Computed values

Calculations on π-SnS (no spin) with r2SCANh yield a volume per atom of 26 Å^3/atom. Experimentally, SnS (Pnma) has a volume of 24.31 Å³/atom (diffraction).

Calculations on CeV4O12 (space group Pbcn, no. 60) with r2SCAN yield a volume per atom of 17 Å^3/atom.

With r2SCAN, we obtain for Li2Ag4As2TeS7 (space group Pm, no. 6) a volume per atom of 23 Å^3/atom.

Calculations on CrRe4N3 (space group P-6m2, no. 187) with revTPSS yield a volume per atom of 11 Å^3/atom.

With r2SCAN, we obtain for BaMgPt2O6 (space group Cmcm, no. 63) a volume per atom of 15 Å^3/atom.

With r2SCAN, we obtain for HgZnI4 (space group I-4, no. 82) a volume per atom of 41 Å^3/atom.

With r2SCAN+U, we obtain for InWO4 (space group C2/m) a volume per atom of 12 Å^3/atom.

Calculations on Ta2N (space group Pnnm, no. 58) with r2SCAN yield a volume per atom of 13 Å^3/atom.